Computed values

Calculations on CsFeOSe [Ima2, orthorhombic] with r²SCAN yield a V/N of 24.7 A^3/atom.

With HSE06, we obtain for BiMnO3 [Pnma, orthorhombic] a V/N of 12.2 A^3/atom.

Calculations on B4Cr4HNi [Immm, orthorhombic] with r²SCAN yield a V/N of 8.1 A^3/atom.

Calculations on KPSn [P63mc, hexagonal] with HSEsol yield a V/N of 28.7 A^3/atom.

Calculations on Ag2CsSe2Tl [P4mm, tetragonal] with r2SCAN+rVV10 yield a V/N of 28.1 A^3/atom.

With r2SCAN+rVV10, we obtain for Br6DyK2Li [R3, rhombohedral] a V/N of 33.0 A^3/atom.

With r2SCAN+rVV10, we obtain for Bi4O5Se [C2/m] a V/N of 17.6 A^3/atom.

Calculations on LaPt4Si [Cmmm, orthorhombic] with r²SCAN yield a V/N of 18.0 A^3/atom.

Calculations on AlCuTb [Imma, orthorhombic] with r²SCAN yield a V/N of 18.3 A^3/atom.

Calculations on Ba5CdSn3 [P63/mcm] with r²SCAN yield a V/N of 40.5 A^3/atom.

Calculations on BBe2F2NaO3 [R3, rhombohedral] with r²SCAN yield a V/N of 8.3 A^3/atom. When BBe2F2NaO3 (C2) is measured, the volume is 10.66 Å³/atom (diffraction).

Calculations on B2C6Nb4Ta3 [P-3m1, trigonal] with r²SCAN yield a V/N of 10.8 A^3/atom.